First-principles data

ε-GaSe(0001)/cubic Si(111) heterointerface, fit 2 by r2SCAN+rVV10 with HSE06 band edges → valence band offset of the film with respect to the substrate -0.504 eV, conduction band offset of the film with respect to the substrate 0.161 eV; vs expt.: the interface of Si with GaSe: valence band offset = 0.74 eV (Si's edge is the higher, amorphous Si on cleaved GaSe, photoemission), conduction band offset = 0.2 eV (in size, amorphous Si on cleaved GaSe, photoemission)
cubic LaB6(111) on cubic SrCl2(111) by r2SCAN+rVV10 with HSE06 band edges (remark: this method failed a lab check: a barrier's change between two metals on one substrate) → Schottky barrier height for electrons 2.56 eV, Schottky barrier height for holes 4.09 eV
Fm-3m Mg2Sn(111) on C2/m As2Te3(001) by r2SCAN+rVV10 → work per unit area to separate the interface into two free surfaces 0.618 J/m^2, minimum atom–atom distance between film and substrate 2.66 Å, interface dipole potential -1.18 eV
cubic TiC(100) grown on orthorhombic MoO3(100) by r2SCAN+rVV10 → minimum atom–atom distance between film and substrate 2.12 Å, interface dipole potential -2.05 eV
GaS (2L) by r2SCAN+rVV10 → normal stiffness K_n 47.2 GPa/nm, tangential interface stiffness (K_t) 12.9 GPa/nm, interlayer gap d_gap (nucleus to nucleus) 3.22 Å
PrCdGa (space group P-62m) by r2SCAN meta-GGA → heat of formation -0.6 eV/atom
P63/mmc MoS2(0001) on P-4m2 AlInP2(112) [zincblende (110)] by r2SCAN+rVV10 with HSE06 band edges → valence band offset of the film with respect to the substrate 0.0675 eV, conduction band offset of the film with respect to the substrate -0.673 eV
InAs/In0.25Al0.625Ga0.125As0.4375Sb0.5625 on InP(001) by HSE06 + spin-orbit coupling → conduction band offset of the second layer with respect to the first layer 1.18 eV, valence band offset of the first layer with respect to the second layer -0.166 eV, calculated energy gap of the first layer 0.319 eV, calculated energy gap of the second layer 1.33 eV
orthorhombic CdIn3GeN5 (space group C2221) by r2SCAN meta-GGA → shear elastic modulus 62 GPa, modulus of elasticity in tension 162 GPa
cubic LiCl(100)/rhombohedral InF3(10-14) heterointerface by r2SCAN+rVV10 with HSE06 band edges → valence band offset of the film with respect to the substrate 2.55 eV, conduction band offset of the film with respect to the substrate 4.01 eV
bcc Ta(110) on 4H SiC(10-10) by r2SCAN+rVV10 with HSE06 band edges (remark: this method failed a lab check: a barrier's change between two metals on one substrate) → Schottky barrier height for electrons 1.56 eV, Schottky barrier height for holes 1.58 eV
cubic HoTl(111) on orthorhombic AlGaN2(010) [wurtzite (10-10)] by r2SCAN+rVV10 with HSE06 band edges (remark: this method failed a lab check: a barrier's change between two metals on one substrate; 4f levels left out) → Schottky barrier height for electrons 1.67 eV, Schottky barrier height for holes 2.72 eV
cubic TaIr3(100) grown on tetragonal MgH2(110) by r2SCAN+rVV10 (remark: this method failed a lab check: work of separation) → work per unit area to separate the interface into two free surfaces 3.07 J/m^2
trigonal Y2O2(O2) (space group P3121) by r2SCAN meta-GGA → misfit strain for the best symmetry-preserving match to Si(111) 1.3 %, minimum matching area on Si(111) within 2% lattice mismatch 13 Å², in-plane strain for the best simple symmetry-conserving match to the silicon (111) substrate 1.3 %, lattice mismatch strain with Si(111) at the best simple match 1.3 %
tetragonal MgF2(100) grown on zircon-type ZrSiO4(110), fit 2 by r2SCAN+rVV10 → work per unit area to separate the interface into two free surfaces 1.85 J/m^2, minimum atom–atom distance between film and substrate 2.02 Å, interface dipole potential -0.174 eV
cubic Co23B6 (space group Fm-3m) by r2SCAN meta-GGA → volume 10 Å³ per atom; vs expt.: volume = 9.87 Å³/atom (diffraction)